Computed values

r2SCAN predicts that MnFe6Ni (P-6m2, #187) has a V/N of 12.1 A^3/atom. r2SCAN gives Cu3ZnO4 (P2/c, #13) a mass density of 6.31 g/cm³, a decomposition energy (negative if stable) of 83 meV per atom and an atomisation energy per atom of 3.97 eV/atom. r2SCAN+rVV10 gives Y2Mn2Te5 (P-3, #147) a site magnetic moment (max.) of 4.24 μB, a magnetisation μ0M of 0.00 T and a min(E_non-FM) − EFM of -269 meV per magnetic atom. isotropic Eliashberg theory in PBEsol predicts that TiCd2 (P6/mmm, #191) has a superconducting critical temperature Tc from the isotropic Eliashberg equations of 0.3 K. r2SCAN gives BeMoO4 (I-4) a mass density of 2.44 g/cm³, a decomposition energy (negative if stable) of 13 meV per atom and an atomisation energy per atom of 5.82 eV/atom. r2SCANh predicts that CrRuO4 (I41md) has a computed band gap of 0.58 eV. PBEsol gives TiNb4Te2S6 (P63/mmc) (remark: the magnetic order is undecided) a total magnetic moment per atom of 0.01 μB/atom. HSE06 gives AsP (P2_13, #198) a computed band gap of 1.71 eV. When P0.5As0.5 (alloy, Cmce) is measured, the band gap is 0.26 eV (absorption edge from polarised infrared reflection). r2SCAN+U predicts that CoAlBO4 (Pnma, #62) has a total magnetic moment per atom of 0.00 μB/atom. r2SCAN+D4 predicts that bismuth zinc titanate (P312, #149) has a ΔHf of -1.88 eV/atom. r2SCAN+rVV10 predicts that AgInZrTe4 (Cm, #8) has a total magnetic moment per atom of 0.00 μB/atom. r2SCAN gives a (10-13) slab of Ba3Pb4Ge2 (P-3m1, #164) a WF of 3.35 eV. r2SCAN+rVV10 predicts that Au2SbSe3 (Cm, #8) has a ΔHf of -0.11 eV/atom. diffusion Monte Carlo on cohesion (with LDA's fixed nodes) predicts that Sb2B9N9 (P321, #150) has an E_coh (DMC) of 6.39 eV/atom. r2SCAN+rVV10 gives AuNbSbTe4 (Cc, #9) a V/N of 29.4 A^3/atom. r2SCAN+rVV10 gives FeBSe3 (C2/m, #12) a total magnetic moment per atom of 0.00 μB/atom. r2SCAN predicts that Ba4MnFeHfTaO11F (P4_2/mmc, #131) has a site magnetic moment (max.) of 3.84 μB, a magnetisation μ0M of 0.00 T and a min(E_non-FM) − EFM of -48.9 meV per magnetic atom. r2SCAN+rVV10 gives RhNb2O7 (P4_2/mnm, #136) a mass density of 5.69 g/cm³, a decomposition energy (negative if stable) of 88 meV per atom, an atomisation energy per atom of 6.20 eV/atom and an electronic density of states at the Fermi level N(EF) of 0.09 per eV per atom. r2SCAN+U gives CaCuO2 (P4/mmm, #123) a total magnetic moment per atom of 0.00 μB/atom. r2SCAN gives CaY3Co4C4 (P-42m, #111) a V/N of 15.4 A^3/atom. r2SCAN+rVV10 gives LaGaTe3 (P-1, #2) a ΔHf of -0.98 eV/atom. r2SCAN+rVV10 predicts that KIn4As3 (P-3m1) has a shear modulus G of 19 GPa and a Young's modulus of 50 GPa. r2SCAN gives Mn2BiSb (P4mm) a mass density of 6.35 g/cm³, a decomposition energy (negative if stable) of 278 meV per atom, an atomisation energy per atom of 2.68 eV/atom and an electronic density of states at the Fermi level N(EF) of 0.38 per eV per atom. HSE06 gives Li4Mg4Zn4Ta7VN20 (P1, #1) a total magnetic moment per atom of 0.00 μB/atom.